DFT results

- TiTaW2 (F-43m): r²SCAN+SOC mean density of states in a window of roughly ±0.2 eV centred on E_F 1.097 states/eV per atom, mean Fermi velocity ⟨v_F⟩ 5.138 10⁵ m/s
- Ti4GePN2 (P-6m2): r²SCAN-L cell volume per atom 12.5 Å3/atom
- Cd4HgS5 (R3m): revM06 theoretical minimum direct band gap 2.933 eV
- tungsten hemiboride (I4/mcm), -1.5% biaxial strain in the (110) plane: PET-OMAD-S (machine-learned potential) strain-induced change in total energy 10.34 meV per atom, mean in-plane stress σ_∥ (positive = tensile) -9.231 GPa
- PbGeTe4 (I422): HSE06 hybrid DFT mean density of states in a window of roughly ±0.2 eV centred on E_F 0.092 states/eV per atom
- HgCdZn6Se8 (P-42m): DFT (PBEsol) (remark: doubtful) mean electronic dielectric constant ε_∞ 8.247, average lattice thermal conductivity at room temperature 3.718 W/(m·K), κ_lat ⊥ c at room temperature 3.862 W/(m·K), c-axis lattice thermal conductivity at room temperature 3.430 W/(m·K), average κ_L at room temperature (isotopically pure) 3.781 W/(m·K), static refractive index n(0) averaged over directions 2.872
- Cu3Si (Pm-3m): optB88-vdW min. optical phonon freq. at Γ (imag. as negative) 123.8 cm⁻¹
- Fr6Se2IBr (P-6m2): r²SCAN+D4 mean electronic dielectric constant ε_∞ 3.149, static refractive index n(0) averaged over directions 1.775
- hexagonal Mn3Ge (P63/mmc): LDA (VWN) mean density of states in a window of roughly ±0.2 eV centred on E_F 1.642 states/eV per atom, spin polarisation near the Fermi level -18.64 %, largest on-site spin moment 2.273 Bohr magnetons [experimental value: ordered moment = 2 μB (hexagonal, for Mn, neutron diffraction)]
- K2Pb2S3 (C2/m): PET-MAD-S 1.6+D3(BJ) (machine-learned potential) E_f -1.00 eV per atom
- orthorhombic InS (Pnnm): DFT-LDA cell volume per atom 22.1 Å3/atom [experimental value: volume = 23.29 Å³/atom (diffraction)]
- PtPd2 (Cmcm), -1.5% uniaxial strain along [001]: r2SCAN meta-GGA min. optical phonon freq. at Γ (imag. as negative) 99.32 cm⁻¹
- Sc6CuP2 (P-62m): LDA (VWN) mean density of states in a window of roughly ±0.2 eV centred on E_F 1.777 states/eV per atom, largest on-site spin moment 0.004 Bohr magnetons
- La3Zn2Ga (P4/mmm): PET-OMat-S (machine-learned potential) E_f -0.41 eV per atom
- GaAlPSb (Pmm2): BLYP (remark: doubtful: the gap is so narrow that the bands may be inverted) hole effective mass m_h* harmonically averaged over directions 0.080 m₀
- LaPd2In (R-3m): HISS (remark: without LO-TO splitting) highest Γ-point phonon frequency 168 cm⁻¹
- Bi2Se2IBr (Pm), +2.4% uniaxial strain along [001]: DFT-LDA theoretical minimum direct band gap 1.144 eV
- ordered Ga0.5Al0.5N (P3m1), at 6 GPa: DFT (PBEsol) (remark: doubtful) c-axis lattice thermal conductivity at room temperature 135.3 W/(m·K)
- Y2Sc2CAs2 (I4/mmm), on the lattice of Y2Sc2CSb2: SCAN mean density of states in a window of roughly ±0.2 eV centred on E_F 0.960 states/eV per atom
- Ag2AsS3 (Imm2): optB88-vdW (remark: doubtful: the average over energy may be far from the value at the Fermi level itself, and can even change the other way) mean density of states in a window of roughly ±0.2 eV centred on E_F 0.551 states/eV per atom
- Sc6AlN7 (Immm), +0.8% biaxial strain in the (001) plane: PET-OMAD-S (machine-learned potential) cell volume per atom 10.9 Å3/atom
- MgZnO2 (Cmmm): PET-MAD-S 1.6 (machine-learned potential) average lattice thermal conductivity at room temperature 28.29 W/(m·K), average κ_L at room temperature (isotopically pure) 30.07 W/(m·K)
- Cd4Hg2Se4TeS (Cm): Stillinger-Weber (force field) G_Hill 25.77 GPa, VRH Young's modulus 66.36 GPa, frequency of the highest optical mode at Γ in the computed cell 341.9 cm⁻¹, mixing energy relative to Cd2HgSe2Te and Cd2HgSe2S in the Cm structure 5.469 meV per atom, ν_VRH 0.288, polycrystalline longitudinal sound velocity 3.647 km/s
- Cs2Pd2PtSe4 (Fmmm), +0.75% biaxial strain in the (010) plane: r²SCAN+D3(BJ) strain-induced change in total energy 0.366 meV per atom, mean in-plane stress σ_∥ (positive = tensile) 0.270 GPa
- Co2NiSi3P6 (C2), +1.2% biaxial strain in the (010) plane: DFT (PBEsol) min. optical phonon freq. at Γ (imag. as negative) 53.31 cm⁻¹
- WAuNi2 (I-4m2): r2SCAN meta-GGA (remark: without LO-TO splitting) highest Γ-point phonon frequency 249 cm⁻¹
- MgPb4Se2Te3 (R3m): DFT-LDA (remark: doubtful: it includes the strain energy of another functional's geometry) E_f -0.27 eV per atom
- B4PAsSb2 (Pmm2), at 6 GPa: rev-vdW-DF2 min. optical phonon freq. at Γ (imag. as negative) 106.2 cm⁻¹
- Lu3ScSe3O4 (Amm2), on the lattice of Lu3ScS3O4: r2SCAN meta-GGA (remark: doubtful: the k-mesh, or the interpolation on it, may be too coarse) total (electronic + ionic) dielectric constant 28.6
- AgTaCl6 (R-3), -0.75% biaxial strain in the (0001) plane: HSE06 hybrid DFT unit-cell parameter a 6.454 Å, cell length c 17.67 Å, ρ 3.919 g cm⁻³, average distance from each atom to its closest neighbor 2.409 Å, minimum first-shell distance around Cl 2.354 Å, longest Cl bond length in the first coordination shell 2.354 Å
- rock-salt CaO (Fm-3m), +0.8% biaxial strain in the (111) plane: N12 cell volume per atom 13.6 Å3/atom [experimental value: unstrained CaO (Fm-3m): volume = 13.91 Å³/atom (diffraction)]
- Ni3IrCo4 (C222): DFT-LDA mean density of states in a window of roughly ±0.4 eV centred on E_F 1.424 states/eV per atom, spin polarisation near the Fermi level -38.32 %, largest on-site spin moment 1.697 Bohr magnetons